DFT results

| Compound | Symmetry | System | lab value | Method | Remark | Magnetization M [μ_B/atom] |
|---|---|---|---|---|---|---|
| tetragonal Co$_{2}$B | I4/mcm | - | saturation moment per atom 0.507 μB (Al2Cu type, bulk magnetic measurements) | MS-B86bl | - | 0.84 |
| orthorhombic ordered MnSe$_{0.5}$Te$_{0.5}$ | Pmmn | - | - | rSCAN | not the ground state | 2.49 |
| cubic TiTaFeCo | F-43m | -3% biaxial strain in the (001) plane | - | LDA (VWN) | - | 0.00 |
| orthorhombic NiTa$_{2}$O$_{6}$ | Cmmm | - | - | DFT-PBEsol | not the ground state | 0.22 |
| Mo8Co | I4/mmm | - | - | optB88-vdW | - | 0.25 |
| Pb2CoSbO6 | Fm-3m | - | - | mBEEF | doubtful: the cells may be in different spin or electronic states, so their differences needn't come from the stated change | 0.40 |
| UPdBi2 | P4/nmm | - | - | DFT-PBEsol | - | 0.00 |
| NiCo2 | Fd-3m | - | - | DFT-PBEsol | - | 1.35 |
| monoclinic Cd$_{3}$Y$_{4}$Fe$_{2}$ | P2/m | spins ferromagnetic | - | SCAN+rVV10 | - | 0.36 |
| MgLa2CoO6 | R-3 | +1.6% uniaxial strain along [0001], other dimensions held | - | DFT-r2SCAN | - | 0.10 |
| MnB4 | Immm | +1.2% biaxial strain in the (100) plane | - | DFT-r2SCAN | - | 0.13 |
| tetragonal O | P4$_{1}$2$_{1}$2 | at 4 GPa | - | rVV10+SOC | - | 1.00 |
| tetragonal Mn$_{2}$FeAl$_{3}$ | P4/mmm | - | - | DFT-PBEsol | - | 0.00 |
| tetragonal Pb$_{4}$Fe$_{3}$O$_{8}$Cl | P4/mmm | at 3 GPa | - | BEEF-vdW | - | 0.72 |
| tetragonal TiCoNi$_{2}$ | P4/mmm | -2% biaxial strain in the (001) plane | - | DFT-PBEsol | - | 0.18 |
| monoclinic HgPbMn$_{2}$Te$_{4}$ | C2/m | - | - | DFT (LDA) | - | 1.08 |
| trigonal LaEu$_{2}$Al$_{6}$Ge$_{6}$ | P-31m | - | - | MS-PBEl | - | 0.94 |
| D03 Fe$_{3}$Ge | - | +2% biaxial strain in the (110) plane, other dimensions held | unstrained Fe3Ge (Fm-3m): saturation moment per atom 1.323 μB (saturation magnetisation) | DFT-r2SCAN | - | 1.75 |
| tetragonal Zr$_{4}$Cr$_{2}$IrRh | P4/mmm | - | - | DFT (LDA) | - | 0.18 |
| trigonal TiW$_{2}$CrN$_{4}$ | P3m1 | P3m1 order with 4% unlike pairs | - | DFT-r2SCAN | - | 0.38 |
| cubic CoNi | Pm-3m | - | CoNi (alloy, Fm-3m): saturation moment per atom 1.235 μB (magnetic induction) | DFT (LDA) | - | 1.13 |
| trigonal TaMoCo$_{4}$ | P-3m1 | - | - | PBEsol+SOC | - | 0.48 |
| monoclinic Na$_{2}$AlFeO$_{4}$ | P2/m | - | - | DFT-r2SCAN | - | 0.00 |
| tetragonal TaCoNiGa | P4/nmm | - | - | DFT-HSE06 | - | 0.37 |